Task: estimate the LDA result for the Sr-Zn-In compound SrZn2In in F-43m (in the unit cell of SrMg2In).
Answer: density of states within about 0.2 eV of the Fermi energy 0.451 states/eV per atom

Q: What does r²SCAN+rVV10 give for thallium silver sulfide (TlAgS) in P4/nmm?
A: The max. Γ phonon freq. (computed cell) is 237.0 1/cm.

Q: What does r²SCAN give for YSi2NbO8 in I-4m2 (remark: without LO-TO splitting)?
A: The top zone-centre optical mode is 1067 1/cm.

Task: estimate the PBEsol result for the Hf-Rh-In compound Hf4RhIn in P4/mmm ((001) biaxial strain, ε∥ = +2.4%, ε⊥ = 0).
Answer: density of states within about 0.2 eV of the Fermi energy 0.695 states/eV per atom, ΔE vs. the undeformed cell 19.89 meV per atom and avg. in-plane stress (+ = tension) 6.387 GPa

Q: What does r²SCAN give for chalcopyrite CuBS2 (+3% (110) biaxial strain)?
A: The ΔE vs. the undeformed cell is 19.57 meV per atom and the avg. in-plane stress (+ = tension) is 7.117 GPa.

Q: What does LDA give for Cu2ZnICl3 in Cm?
A: The calculated E_gap is 1.7 eV.

Q: What does r²SCAN give for MgRuO4F in C2/m?
A: The unit-cell edge length a is 8.317 Å, the length of lattice vector b is 7.076 Å, the c lattice constant is 8.066 Å, the D_calc is 3.295 g/cm3, the ⟨dNN⟩ is 1.774 Å and the conventional unit-cell parameter β is 117.8 deg.

Q: What does rigid-ion Morse (force field) give for scandium zinc tin oxide (Sc2ZnSnO6) in R3 ([0001] axis strained by +2%, remaining dimensions unchanged)?
A: The ΔE vs. the undeformed cell is 3.723 meV per atom and the applied uniaxial stress (σ > 0 for tension) is 5.082 GPa.

Q: What does HSE06 give for Zn2GeTe4 in I-42m (uniaxial strain ε = -0.75% along [100])?
A: The lowest zone-center optical phonon frequency (negative if imaginary) is 55.78 1/cm.

Q: What does r²SCAN give for magnesium silver aluminum selenide (Mg2AgAlSe4) in I-42m (+0.8% (001) biaxial strain)?
A: The lowest zone-center optical phonon frequency (negative if imaginary) is 47.92 1/cm, the direction-averaged optical dielectric constant is 5.044, the orientationally averaged refractive index in the long-wavelength limit is 2.246 and the ne − no is -0.064.

Q: What does r²SCAN give for the Ta-Ga compound Ta3Ga in P4/mmm (remark: doubtful)?
A: The average vF is 4.261 10⁵ m/s.

Measurements on unstrained SrFeO3 (cubic perovskite, Pm-3m) find a highest zone-centre phonon of 559 cm⁻¹ (300 K, far-infrared ellipsometry).
Task: estimate the SevenNet-0 (machine-learned potential) result for cubic perovskite strontium ferrate(IV) in Pm-3m ((110) biaxial strain, ε∥ = +3%, ε⊥ = 0) (remark: without LO-TO splitting).
Answer: top zone-centre optical mode 445 1/cm

Task: estimate the LDA result for Sn2GeSe2S in Cm (remark: doubtful: it includes the strain energy of another functional's geometry).
Answer: formation energy per atom -0.4 eV per atom

Task: estimate the r²SCAN result for dysprosium platinum bismuth antimonide (Dy4Pt4BiSb3) in P-43m.
Answer: formation energy per atom -1.2 eV per atom

Task: estimate the BEEF-vdW result for RbKSb2F8 in C2.
Answer: mean atomic volume 21 Å³ per atom

Task: estimate the r²SCAN-L result for strontium copper phosphide (SrCuP) in P63/mmc.
Answer: calculated E_gap 0.0 eV

Q: What does PBEsol give for the Pt-Au compound PtAu in P63/mmc?
A: The mean atomic volume is 16 Å³ per atom.

Task: estimate the BEEF-vdW result for the Ta-Cr compound Ta4Cr3 in P6/mmm.
Answer: second-order elastic constant C33 372.2 GPa, second-order elastic constant C44 69.99 GPa, Poisson's ratio (Voigt–Reuss–Hill average) 0.335, longitudinal wave speed cL in a polycrystal 4.958 km s⁻¹, isotropic aggregate VS 2.469 km s⁻¹ and elastic-constant Debye temperature TD 330.1 K

Task: estimate the PBEsol result for the Mo-W compound MoW2 in Cmme.
Answer: mean atomic volume 16 Å³ per atom

Q: What does r²SCAN+SOC give for the W-Ir-Ti-Al compound WIrTiAl in F-43m?
A: The density of states within about 0.2 eV of the Fermi energy is 0.722 states/eV per atom, the maximum spin magnetic moment on a single atom is 1.066 Bohr magnetons and the highest atom-resolved orbital moment mL in absolute value is 0.019 Bohr magnetons.

Task: estimate the PBEsol result for barium palladium rhodium germanide (BaPdRhGe2) in I-4m2 (remark: without LO-TO splitting).
Answer: top zone-centre optical mode 240 1/cm

Experiment gives CoPt (P4/mmm) an ordered moment of 1.7 μB (for Co, on a powder).
Q: What does r²SCAN give for fct CoPt?
A: The density of states within about 0.2 eV of the Fermi energy is 0.758 states/eV per atom, the average vF is 4.587 10⁵ m/s, the spin polarization P close to the Fermi level is -61.65 % and the maximum spin magnetic moment on a single atom is 2.184 Bohr magnetons.

Q: What does WC give for zirconium tantalum gold nitride (Zr2TaAuN) in P4/mmm?
A: The density of states within about 0.2 eV of the Fermi energy is 0.554 states/eV per atom.

Q: What does PET-OMat-S+D3(BJ) (machine-learned potential) give for cadmium mercury telluride (Cd3Hg2Te5) in Imm2?
A: The lowest zone-center optical phonon frequency (negative if imaginary) is 14.52 1/cm, the lattice thermal conductivity (κxx + κyy + κzz)/3 at 300 K is 0.998 W/mK and the isotopically pure lattice thermal conductivity κ_pure at 300 K, averaged over x, y and z is 1.002 W/mK.